According to PET-OMAD-S (machine-learned potential), PdCsC2N2Br [I4/mmm] (remark: doubtful: it relaxed to a cell whose proportions differ from the given one's by over 8%) has a mean atomic volume of 25 Å³/atom.
At the MACE-MPA-0 (machine-learned potential) level, NbTaSrBa3O9 [P3m1] (+2% isotropic strain within the (0001) plane) shows a mean atomic volume of 16 Å³/atom.
At the DFT (r2SCAN) level, Zr3TiTa6Si8 [P1] shows a mean atomic volume of 16 Å³/atom.
At the DFT (LDA) level, CdCa [Pnma] shows a mean atomic volume of 27 Å³/atom.
According to MACE-MPA-0 (machine-learned potential), SnAu6Ti [C2/m] (+2.25% isotropic strain within the (001) plane) (remark: doubtful: it relaxed to a cell whose proportions differ from the given one's by over 8%) has a mean atomic volume of 19 Å³/atom.
At the OFR2 level, CrTi2N3 [I4/mmm] shows a mean atomic volume of 9 Å³/atom.
According to PET-MAD-S 1.6 (machine-learned potential), SnAu4GeSb2 [Cmmm] has a mean atomic volume of 22 Å³/atom.
At the DFT (r2SCAN) level, Pd3Mn [P6_3/mmc] shows a mean atomic volume of 15 Å³/atom. In experiments on Pd3Mn (I4/mmm), the volume is 14.83 Å³/atom (diffraction).